With WC, we obtain for FeCoPtNi in Pmmm a density of states N(E) averaged over approximately EF ± 0.2 eV of 0.708 states/eV per atom, an average electron speed at the Fermi level of 3.605 10⁵ m/s, a spin polarization near the Fermi level of -39.97 % and a maximum local spin moment of 2.871 Bohr magnetons.
With rigid-ion Morse (force field), we obtain for Mn3Co2O5 in R-3m (-0.75% biaxial strain in the (11-20) plane) a strain energy of 1.009 meV atom⁻¹ and an average of the two in-plane principal stresses (tension taken as positive) of -2.101 GPa.
Calculations on ordered In0.25Ga0.75S in P3m1 with PBE+D3(BJ) yield a calculated VBM–CBM gap of 1.24 eV.
With PBEsol, we obtain for Ta2Nb2V3N7 in C2/m a calculated VBM–CBM gap of 0.00 eV.
Calculations on sodium metaantimonate (NaSbO3) in Cmcm with BLYP (remark: doubtful) yield a mh* (harmonic average over directions) of 1.468 m_e.
With EAM (force field), we obtain for ZrTi2 in P6/mmm (remark: without LO-TO splitting) a highest optical phonon frequency at Γ of 273 1/cm.
With PBE, we obtain for LaCu2Sn2 in P4/nmm (+4.5% uniaxial strain along [001]) an atomic volume of 22.2 A^3/atom. When unstrained LaCu2Sn2 (P4/nmm) is measured, the volume is 20.94 Å³/atom (diffraction).
Calculations on tungsten mononitride (WN) in P6_3mc with SCAN yield a density of states N(E) averaged over approximately EF ± 0.2 eV of 0.633 states/eV per atom and an average electron speed at the Fermi level of 4.337 10⁵ m/s.
Calculations on Si4C3Ge in Cm (-3% uniaxial strain along [100]) with PBE yield an atomic volume of 12.7 A^3/atom.
Calculations on CrMn2GaN in P4/mmm (-3% biaxial strain in the (001) plane, other dimensions held) with LDA yield a nearest-neighbor distance averaged over all atoms of 1.958 Å, a minimum distance from Cr to its nearest neighbors of 1.801 Å and a longest Cr–X distance (X = first-shell neighbor) of 1.801 Å.
With PBE+D3(BJ), we obtain for Sn2GeSi in P-4m2 (+0.5% biaxial strain in the (001) plane) (remark: without LO-TO splitting) a highest optical phonon frequency at Γ of 324 1/cm.
With Stillinger-Weber (force field), we obtain for ordered CdS0.6Se0.4 in R3m (-1.5% biaxial strain in the (11-20) plane) an atomic volume of 25.4 A^3/atom.
Calculations on SrCaRh3O8 in R3m with MACE-MPA-0 (machine-learned potential) yield a lowest Γ-point phonon frequency excluding acoustic modes (imaginary reported as negative) of 115.5 1/cm.
Calculations on Hf2Ti2CN3 in R3m with LAK yield a density of states N(E) averaged over approximately EF ± 0.2 eV of 0.351 states/eV per atom.
Calculations on ordered Na1.5Li1.5Bi in P3m1 with PET-MAD-S 1.6 (machine-learned potential) yield an atomic volume of 26.0 A^3/atom.
With PBE+U, we obtain for EuCo6Ge6 in Cmcm a unit-cell edge length a of 7.902 Å, a b of 17.76 Å and a length of lattice vector c of 5.129 Å.
With PBE+D3, we obtain for rubidium hexafluoroarsenate(V) (RbAsF6) in R-3 (-1.6% uniaxial strain along [0001]) (remark: doubtful: this method may have relaxed the cell to another structure than the given one) an electron band mass of 1.08 m_e.
With MACE-MPA-0 (machine-learned potential), we obtain for ordered PtIn1.5Ga0.5 in P-4m2 (-2% uniaxial strain along [100]) a strain energy of 1.724 meV atom⁻¹ and a tension-positive uniaxial stress of -1.199 GPa.
With RPBE, we obtain for a free-standing 2D crystal of NdLaBr4 (+6% biaxial strain in its plane) a net spin moment of 0.71 μB/atom.
With GW (G0W0 from PBEsol), we obtain for ordered Ga0.5Al0.5As in P3m1 (+3.6% biaxial strain in the (0001) plane) a calculated smallest valence-to-conduction band gap at the same k-point of 0.975 eV.
Calculations on Pb3Zr2SnO9 in Pm with PBE (remark: doubtful: it includes the strain energy of another functional's geometry) yield a formation energy of -2.11 eV atom⁻¹.
With LDA, we obtain for NaMoN3 in Pm-3m an atomic volume of 12.0 A^3/atom.
With PBE, we obtain for Ta3Se2 in Aem2 an atomic volume of 24.2 A^3/atom.
With PBE, we obtain for Sc2LuAlO6 in R3 (on the lattice of Sc2LaAlO6) a nearest-neighbor distance averaged over all atoms of 2.056 Å and an average Lu-site bond length (3 nearest neighbors) of 2.175 Å.
With optB88-vdW, we obtain for ordered W0.5Mo0.5Se0.25Te1.75 in P3m1 an atomic volume of 26.5 A^3/atom.
With PBE, we obtain for dinickel silicide (Ni2Si) in I4/mmm a lowest Γ-point phonon frequency excluding acoustic modes (imaginary reported as negative) of 213.7 1/cm.
Calculations on a free-standing 2D crystal of carbon (C) (+1.5% uniaxial strain in its plane, at right angles to a shortest lattice vector) with LDA yield a strain energy of 5.366 meV atom⁻¹ and a 2D uniaxial stress σ (positive in tension) of 5.179 N/m.
Calculations on Zr3Au in Pm-3n (on the lattice of Ta3Au) with LDA yield a density of states N(E) averaged over approximately EF ± 0.2 eV of 0.938 states/eV per atom.
With PBEsol, we obtain for Cs2RbAgF6 in Fm-3m a calculated VBM–CBM gap of 0.00 eV.
With MS2, we obtain for Pt2Bi2Te5 in P-3m1 a density of states N(E) averaged over approximately EF ± 0.2 eV of 0.509 states/eV per atom.
Calculations on MgPtO2 in R-3m with PBE yield an atomic volume of 11.7 A^3/atom.
Calculations on NaW7 in P-4m2 (+3% biaxial strain in the (110) plane) with PET-OMAD-S (machine-learned potential) yield a strain energy of 27.35 meV atom⁻¹ and an average of the two in-plane principal stresses (tension taken as positive) of 8.848 GPa.